First-principles data

With r2SCAN, we obtain for chromium(III) chloride in C2/m, No. 12 a unit-cell parameter a of 6.015 Å, a cell length b of 10.416 Å, a cell parameter along the c axis of 6.359 Å and an angle β between lattice vectors a and c of 107.76 deg. Experimentally, CrCl3 (C2/m) has a = 5.958, b = 10.333, c = 6.11 Å (powder X-ray diffraction with Si standard, on the paper's own axes).
With PBE0, we obtain for cubic diamond (carbon) a unit-cell parameter a of 3.545 Å. Experimentally, it has a = 3.57 Å (diamond, experimental reference value).
Calculations on MnP-type cobalt monophosphide with r2SCAN+D4 yield a unit-cell parameter a of 4.988 Å, a cell length b of 3.247 Å and a cell parameter along the c axis of 5.526 Å. In experiments on CoP (Pnma), a = 5.6 Å (oP8, on the paper's own axes).
With PBE, we obtain for alpha-cesium antimony chloride in P321, No. 150 a unit-cell parameter a of 7.856 Å and a cell parameter along the c axis of 9.495 Å. Experimentally, it has a = 7.633, c = 9.345 Å (diffraction).
With r2SCAN+D4, we obtain for NaCl-type cerium monosulfide a unit-cell parameter a of 5.789 Å. In experiments on it, a = 5.763 Å (NaCl type).
Calculations on CePO4 in P21/c with HSE06+D3 yield a unit-cell parameter a of 6.422 Å, a cell length b of 6.985 Å, a cell parameter along the c axis of 8.149 Å and an angle β between lattice vectors a and c of 126.34 deg. When CePO4 (P21/c) is measured, b = 7.016 Å (diffraction, on the paper's own axes).
Calculations on CsNbB2O6 in Pmn21 with r2SCAN+D3 yield a unit-cell parameter a of 7.562 Å, a cell length b of 3.971 Å and a cell parameter along the c axis of 9.712 Å. When it is measured, a = 7.527, b = 3.988, c = 9.717 Å (diffraction, on the paper's own axes).
With HSE06+D3, we obtain for Na2ZnSn2S6 in Fdd2, No. 43 a unit-cell parameter a of 12.840 Å, a cell length b of 23.194 Å and a cell parameter along the c axis of 7.144 Å. Measurements on it find a = 12.951, b = 23.58, c = 7.285 Å (293 K, diffraction, on the paper's own axes).
Calculations on higher manganese silicide Mn15Si26 with HSE06+D3 yield a unit-cell parameter a of 5.424 Å and a cell parameter along the c axis of 64.554 Å. When it is measured, a = 5.525 Å (298 K).
With vdW-DF3-opt2, we obtain for BaV2O6·H2O in P212121 a unit-cell parameter a of 7.357 Å, a cell length b of 8.981 Å and a cell parameter along the c axis of 9.744 Å.
Calculations on uranium tetraboride in P4/mbm, No. 127 with PBEsol yield a unit-cell parameter a of 6.974 Å and a cell parameter along the c axis of 3.913 Å. Measurements on it find a = 7.08, c = 3.98 Å (D1e).
With PBE+D3, we obtain for D022 tantalum trialuminide in I4/mmm, No. 139 a unit-cell parameter a of 3.815 Å and a cell parameter along the c axis of 8.466 Å. Experiment gives it a = 3.851, c = 8.558 Å (D0_22).
Calculations on face-centered cubic aluminum with HSEsol yield a unit-cell parameter a of 4.001 Å. Experiment gives it a = 4.05 Å (face-centered cubic).
With HSEsol, we obtain for Pb2Nb2O3(SeO3)4 in C2/c, No. 15 a unit-cell parameter a of 26.463 Å, a cell length b of 7.001 Å, a cell parameter along the c axis of 7.620 Å and an angle β between lattice vectors a and c of 94.34 deg.
Calculations on C15 YIr2 with revPBE yield a unit-cell parameter a of 7.610 Å. When YIr2 (Fd-3m) is measured, a = 7.524 Å (C15 Cu2Mg type).
With r2SCAN, we obtain for C15 ScIr2 in Fd-3m, No. 227 a unit-cell parameter a of 7.366 Å. When it is measured, a = 7.347 Å (C15).
Calculations on gadolinium vanadate in I4_1/amd, No. 141 with RPBE yield a unit-cell parameter a of 7.364 Å and a cell parameter along the c axis of 6.419 Å. When it is measured, a = 7.21, c = 6.346 Å (298 K, powder XRD).
With HSEsol, we obtain for bunsenite (nickel oxide) a unit-cell parameter a of 4.128 Å. In experiments on it, a = 4.168 Å (NaCl type, defective or distorted structure).
Calculations on Ba(IO3)2·H2O in C2/c, No. 15 with revPBE yield a unit-cell parameter a of 14.582 Å, a cell length b of 8.474 Å, a cell parameter along the c axis of 9.346 Å and an angle β between lattice vectors a and c of 132.99 deg. Experimentally, it has b = 7.981 Å (single crystal, 295 K, single-crystal X-ray diffraction, on the paper's own axes).
With AM05, we obtain for Bi2I4O13 in P2_12_12_1, No. 19 a unit-cell parameter a of 5.798 Å, a cell length b of 12.341 Å and a cell parameter along the c axis of 16.983 Å. In experiments on it, a = 5.683, b = 12.394, c = 16.849 Å (163 K, diffraction, on the paper's own axes).
With HSE06, we obtain for chromium germanium carbide MAX phase a unit-cell parameter a of 3.025 Å and a cell parameter along the c axis of 12.441 Å. In experiments on it, a = 2.95 Å (powder, X-ray diffraction).
With HSE06+D3, we obtain for UB2 in P6/mmm a unit-cell parameter a of 3.040 Å and a cell parameter along the c axis of 3.972 Å. When it is measured, a = 3.129, c = 3.989 Å (hexagonal, B-rich).
Calculations on NbAu2 in P6/mmm, No. 191 with vdW-DF3-opt2 yield a unit-cell parameter a of 4.655 Å and a cell parameter along the c axis of 2.746 Å. When it is measured, a = 4.63, c = 2.73 Å (diffraction).
Calculations on Fe2P-type Pt2Ge with optB86b-vdW yield a unit-cell parameter a of 6.796 Å and a cell parameter along the c axis of 3.497 Å. Experiment gives it a = 6.67, c = 3.52 Å (C22).
With vdW-DF2, we obtain for C15 ZrFe2 in Fd-3m, No. 227 a unit-cell parameter a of 7.163 Å. In experiments on ZrFe2 (Fd-3m), a = 7.05 Å (C15).
With PBE, we obtain for fluorite cadmium fluoride a unit-cell parameter a of 5.481 Å. In the lab, it shows a = 5.39 Å (cF12).
With r2SCAN+D3, we obtain for orthorhombic silver sulfate a unit-cell parameter a of 5.530 Å, a cell length b of 10.849 Å and a cell parameter along the c axis of 12.548 Å. Experiment gives it a = 5.82 Å (oF56, on the paper's own axes).
With rVV10, we obtain for gamma-cesium lead iodide (remark: it relaxed far from the starting structure) a unit-cell parameter a of 9.255 Å, a cell length b of 12.562 Å and a cell parameter along the c axis of 8.120 Å. Measurements on it find a = 10.434, b = 4.79, c = 17.761 Å (293 K, diffraction, on the paper's own axes).
With B3LYP, we obtain for silicon hexaboride in Pm-3m, No. 221 a unit-cell parameter a of 4.138 Å. As measured, SiB6 (Pm-3m) has a = 4.13 Å (diffraction).
With rev-vdW-DF2, we obtain for delta′-LiAl3 in Pm-3m, No. 221 a unit-cell parameter a of 4.020 Å. As measured, it has a = 4.01 Å (δ' (L1_2), precipitate in Al-Li alloys).
With BLYP, we obtain for CeB4 in P4/mbm a unit-cell parameter a of 7.244 Å and a cell parameter along the c axis of 4.132 Å. In the lab, it shows a = 7.208, c = 4.091 Å.
With r2SCAN+rVV10, we obtain for LaB6 in Pm-3m a unit-cell parameter a of 4.147 Å. Experiment gives it a = 4.145 Å.